{"formula": "Hf1 O4 Zr1", "sg": "P4̄m2", "xc": "DFT-HSE06", "calculated Eg [eV]": 5.9}
{"formula": "B2 Be2 Ta1 V1", "sg": "P6̄m2", "xc": "MS2", "calculated Eg [eV]": 0.0}
{"formula": "LaScAl2O6", "sg": "P4/mmm", "xc": "DFT-PBEsol", "calculated Eg [eV]": 1.9}
{"formula": "O3 Pb1 Sn1", "sg": "Amm2", "case": "+2.25% biaxial (010) strain at constant perpendicular cell length", "experiment": "unstrained O3 Pb1 Sn1 (Fd-3m): band gap 2.8 eV (powder, UV-vis diffuse reflectance)", "xc": "DFT (LDA)", "calculated Eg [eV]": 0.7}